Computed values

formula & symmetry & system & lab value & method & result \\
\hline
Ta$_5$Os$_8$Ir$_{27}$ & P$\bar{6}$m2, hexagonal & - & - & DFT-r2SCAN & compression modulus 367 GPa \\
Zn$_{12}$As$_7$Te$_2$ & C2/m, monoclinic & (511) slab & - & DFT-PBEsol & electron work function 5.2 eV \\
ordered K$_{0.5}$Na$_{0.5}$GaTi$_2$O$_6$ & P2$_1$/m, monoclinic & - & - & r2SCAN+rVV10 & enthalpy of formation -2.9 eV per atom \\
Re$_2$B$_2$C & P6$_3$/mmc, hexagonal & - & - & DFT-r2SCAN & shear modulus 284 GPa; Young modulus 685 GPa \\
GaNb$_7$O$_{12}$ & P$\bar{1}$, triclinic & - & - & DFT-HSE06 & calculated electronic band gap 1.3 eV \\
Sc$_2$O$_2$S & P6$_3$/mmc, hexagonal & - & volume = 13.43 Å³/atom (diffraction) & DFT-HSE06 & V/N 13 Å^3/atom \\
KAl$_5$Sb$_4$Te$_2$ & I$\bar{4}$m2, tetragonal & - & - & r2SCAN+rVV10 & crystal density 4.15 g/cm³; energy above the convex hull of competing phases 24 meV atom⁻¹; atomisation energy per atom 3.44 eV per atom \\
AgIn3Se5 & P1 & - & - & r2SCAN+rVV10 & enthalpy of formation -0.6 eV per atom \\
Na$_2$V(PO$_4$)$_2$ & P$\bar{3}$, trigonal & - & - & r2SCAN+U & crystal density 2.88 g/cm³; energy above the convex hull of competing phases 36 meV atom⁻¹ \\
CsLa$_2$AgSe$_4$ & Cmcm, orthorhombic & - & - & r2SCAN+rVV10 & V/N 31 Å^3/atom \\
NbRuAu & Pmma & - & - & DFT-r2SCAN & compression modulus 194 GPa \\
CaSnAs$_2$ & I$\bar{4}$2d, tetragonal & - & - & HSE06+D3 & calculated minimum vertical gap between the valence and conduction bands 1.26 eV; crystal density 4.70 g/cm³; energy above the convex hull of competing phases 163 meV atom⁻¹ \\